Simulation summary

Formula  Space group  System  Method  Remark  Result  experiment
ThScAs2  P4/mmm, No. 123  -  PBEsol  doubtful  density of electronic states g(E) within roughly 0.4 eV on either side of the Fermi level 0.468 states/eV per atom  -
GeSi2N4  Cc, No. 9  V_N⁰ (site 4 of 4), cell size N_atoms = 28  PBE  -  total magnetization of the cell 0.999 Bohr magnetons; largest single-site spin moment (m_max) 0.135 Bohr magnetons  -
Na2HF (110)  P4/mmm, No. 123  film thickness 7.0 Å  PBEsol  -  film thickness measured between the outermost atomic centers 4.865 Å; minimum atomic pair distance r_min 2.318 Å  -
diamond cubic silicon  Fd-3m, No. 227  -  PBEsol  -  average volume per atom 20.1 A^3/atom  volume 20.02 Å³/atom (298 K, diffraction)
In2GaAsSb2  P3m1, No. 156  Te_Sb (next to 1 Ga and 3 In), 1 in every 12 substituted  PBEsol  -  lattice parameter a 4.443 Å; lattice constant c 21.57 Å; average bond length at the dopant site (4 nearest neighbors) 2.846 Å; change in cell volume per atom 0.819 %  -
ordered Sn0.5Si0.5O2  Cmmm, No. 65  -  PBE  -  average volume per atom 10.2 A^3/atom  -
NbMoAl10  R-3, No. 148  -  PBE  -  density of electronic states g(E) within roughly 0.4 eV on either side of the Fermi level 0.235 states/eV per atom  -
ordered MoS1.5Te0.5  -  two-dimensional (2D) nanosheet  r²SCAN  -  ΔHf -0.79 eV/atom  -
iridium oxide  P42/mnm, No. 136  -  r²SCAN+rVV10  -  density of electronic states g(E) within roughly 0.4 eV on either side of the Fermi level 0.463 states/eV per atom  -
BeZnTa6Ga2  Amm2, No. 38  -  PBEsol  -  mean Zn NN distance 2.268 Å  -
GaAlO3  R3c, No. 161  Sn_Al, 1 in every 8 substituted  PBEsol  -  lattice parameter a 4.962 Å; lattice constant c 13.37 Å; average bond length at the dopant site (6 nearest neighbors) 2.103 Å; change in cell volume per atom 4.255 %  -
InGaO3  R-3, No. 148  Ga_i⁰, cell size N_atoms = 40  PBEsol  -  maximum host-atom displacement 1.401 Å  -
AlBP2 (11-20)  P3m1, No. 156  film thickness 13.9 Å  PBE  doubtful: it includes the strain energy of another functional's geometry  surface energy γ 0.40 J/m²  -
SnGeSe4  P2/m  -  PBE+D3(BJ)  doubtful  density of electronic states g(E) within roughly 0.2 eV on either side of the Fermi level 0.141 states/eV per atom  -
2H-SiC  P63mc  (11-20) surface, 4.6 Å film, hydrogen-capped  BLYP+D3  -  electron affinity χ 1.40 eV  -
Bi4AsTe4I  C2/m  (010) surface, 8.7 Å film  LDA  -  E_vac − E_VBM 5.13 eV  -